DFT results

| formula | space group | case | lab value | method | theoretical electronic band gap [eV] |
|---|---|---|---|---|---|
| willemite-II Si3N4 | - | - | Si3N4 (amorphous): band gap 5.0 eV (approximate value) | HSE06@PBE | 5.5 |
| HgCd2S2Se | P3m1, no. 156 | - | - | HSE06 | 0.9 |
| LiMgAs | F-43m, no. 216 | -0.75% axial strain in the [001] direction | - | HSE06@PBE | 2.0 |
| La5Sb3 | P63/mcm, no. 193 | - | - | r2SCAN+D3(BJ) | 0.0 |
| AgAl5 | C2/m, no. 12 | - | - | LAK | 0.0 |
| Janus SnSSe | - | (0001)-plane biaxial strain: -1.6% | SnSSe (alloy, P-3m1): band gap 1.59 eV (nanostructure, diffuse reflectance) | PBEsol | 0.6 |
| ZrRu3C | Pm-3m | +3% shear strain between [001] and [110] | - | PBE | 0.0 |
| InFe3O6 | R3, no. 146 | - | - | PBE | 0.4 |